DFT results

1. Ir₂GeSi₂ (space group I4/mmm, No. 139), (001)-plane biaxial strain: +0.75%: r²SCAN mean atomic volume 16.1 Å^3/atom
2. ordered Sn₀.₁₂₅Si₀.₈₇₅ (space group P3m1, No. 156), [0001] axis strained uniaxially by +3.6%: GGA-PBEsol mean atomic volume 22.1 Å^3/atom
3. LiNbO3-type ZnGeO₃, (101̄0)-plane biaxial strain: -1%: rigid-ion Morse (force field) mean atomic volume 9.3 Å^3/atom
4. Si₂C₃ (space group R3m, No. 160), pressure: 3 GPa: Tersoff (force field) (remark: doubtful: it relaxed to a cell whose proportions differ from the given one's by over 8%) mean atomic volume 10.0 Å^3/atom
5. GaAl₆N₇ (space group R3m, No. 160), pressure: 20 GPa: SevenNet-l3i5+D3(BJ) (machine-learned potential) mean atomic volume 9.7 Å^3/atom
6. Zn₃Al₂Ge₃N₈ (space group Cmm2, No. 35), (001)-plane biaxial strain: +1.5%: GGA-PBEsol mean atomic volume 11.4 Å^3/atom
7. NaAu₂ (space group Fd3̄m, No. 227): GGA-PBE mean atomic volume 20.9 Å^3/atom; vs experiment: volume = 20.16 Å³/atom (diffraction)
8. Li₂PbPBi (space group P4mm, No. 99): vdW-DF-cx mean atomic volume 24.4 Å^3/atom
9. ZrSiC₂ (space group P3m1, No. 156), P3m1 ordering, 38% unlike pairs: PET-OMat-S+D3(BJ) (machine-learned potential) mean atomic volume 13.2 Å^3/atom
10. BeGeCTe (space group I2₁2₁2₁, No. 24), [100] axis strained uniaxially by -2.4%: GGA-PBEsol mean atomic volume 16.5 Å^3/atom
11. FeCo₆Pt₇ (space group P4/mmm, No. 123), (001)-plane biaxial strain: -1%: MACE-MPA-0 (machine-learned potential) mean atomic volume 13.5 Å^3/atom
12. LiInO2 (space group I41/amd), -1.2% biaxial strain in the (001) plane: PET-OMat-S (machine-learned potential) mean atomic volume 11.3 Å^3/atom
13. La2ScLuO6 (space group P4/mmm): MACE-MPA-0 (machine-learned potential) mean atomic volume 14.3 Å^3/atom
14. MgZn₂S₂Se (space group Imm2, No. 44): GGA-PBEsol mean atomic volume 21.3 Å^3/atom
15. BaSrRu2O6 (space group Amm2), -0.5% uniaxial strain along [001]: MACE-MPA-0 (machine-learned potential) mean atomic volume 13.2 Å^3/atom
16. Sc3InAlN5 (space group R3m), +1.2% biaxial strain in the (0001) plane: PET-OMat-S (machine-learned potential) mean atomic volume 11.4 Å^3/atom
17. FeSi-type RuSi: DFT-LDA mean atomic volume 12.8 Å^3/atom
18. W2MoSi6 (space group C222): PET-OMat-S (machine-learned potential) mean atomic volume 13.6 Å^3/atom
19. ZrAlN₂ (space group P3̄m1, No. 164): SevenNet-l3i5 (machine-learned potential) mean atomic volume 10.9 Å^3/atom
20. HfCoNiSi₂ (space group I4̄m2, No. 119): PET-OMat-S (machine-learned potential) mean atomic volume 13.4 Å^3/atom
21. GaB₃N₂P₂ (space group P3m1, No. 156): DFT-LDA mean atomic volume 13.3 Å^3/atom
22. Co₃Cu (space group I4/mmm, No. 139): GGA-PBE mean atomic volume 11.2 Å^3/atom
23. CaAgP (space group P-62m): PET-OMat-S (machine-learned potential) mean atomic volume 20.2 Å^3/atom; vs experiment: volume = 19.93 Å³/atom (diffraction)
24. Bi₂TeI (space group R3̄m, No. 166), (0001)-plane biaxial strain: -0.75%: CHGNet 0.3.0+D3(BJ) (machine-learned potential) mean atomic volume 35.6 Å^3/atom
25. In5P3As2 (space group R3m): SevenNet-l3i5 (machine-learned potential) mean atomic volume 27.7 Å^3/atom
26. CdI2-type HfS₂: PET-OMat-S+D3(BJ) (machine-learned potential) mean atomic volume 21.5 Å^3/atom
27. In₂Al₂N₃Sb (space group P3m1, No. 156): rev-vdW-DF2 mean atomic volume 16.7 Å^3/atom
28. CoNiSi₄ (space group R3̄m, No. 166): MACE-MPA-0 (machine-learned potential) mean atomic volume 13.2 Å^3/atom
29. GaAs: PET-OMat-S (machine-learned potential) mean atomic volume 23.8 Å^3/atom; vs experiment: volume = 22.59 Å³/atom (diffraction)
30. Y₄Ga₃AlN₈ (space group P4̄, No. 81): PET-MAD-S 1.6 (machine-learned potential) mean atomic volume 14.0 Å^3/atom
31. ordered Ge₀.₂₅Si₀.₇₅O₂ (space group Imm2, No. 44): rigid-ion Morse (force field) mean atomic volume 8.6 Å^3/atom
32. SnGe₂SiO₈ (space group Imm2, No. 44): rigid-ion Morse (force field) mean atomic volume 9.7 Å^3/atom